BeAlH5 (P21) by r²SCAN -> first-stage gravimetric H₂ release capacity 7.37 %
BaAl₂H₈ (barium tetrahydroaluminate) (P4/mnc, tetragonal) by r²SCAN -> ΔHf -0.25 eV atom⁻¹
Ti-V compound TiV₅ (P1̄, triclinic), (110) surface plane by r²SCAN -> specific surface energy 2.28 J m-2
Co₃TeO₆ (tricobalt tellurate) (C2/c, monoclinic) by r²SCAN+U -> maximum local magnetic moment 2.59 Bohr magnetons, μ0M 0.00 T, energy advantage of parallel spin alignment over the best alternative arrangement -10 meV per magnetic atom; vs expt.: Co3TeO6 (R3): ordered moment 2.87 μB (for Co, 1.5 K, neutron powder diffraction)
calcium cobalt fluoride CaCoF₆ (P1̄, triclinic) by r²SCAN+U -> G-modulus 18 GPa, modulus of elasticity in tension 42 GPa
Mo2FeB2 (P4/mbm), j: 0.5, double counting: fixed, bands: pbesol, kelvin: 600 by PBEsol+DMFT at 600 K with J = 0.5 eV and a fixed double counting, paramagnetic -> DMFT bandgap Eg in the PM phase 0.0 eV, DMFT mass enhancement 1/Z 2.47, Sommerfeld parameter γ per f.u. in dynamical mean-field theory (DMFT) 41.9 mJ/(mol K²), largest long-lived local moment along one axis in paramagnetic DMFT 1.09 Bohr magnetons, maximum instantaneous local moment along a single axis (DMFT) 1.90 Bohr magnetons
Sc2Se3 (Fddd) by r²SCAN+rVV10 -> ΔHf -1.98 eV atom⁻¹
Cu-Ag compound Cu₈Ag (I4/mmm, tetragonal) by r²SCAN -> magnetization M 0.00 μ_B/atom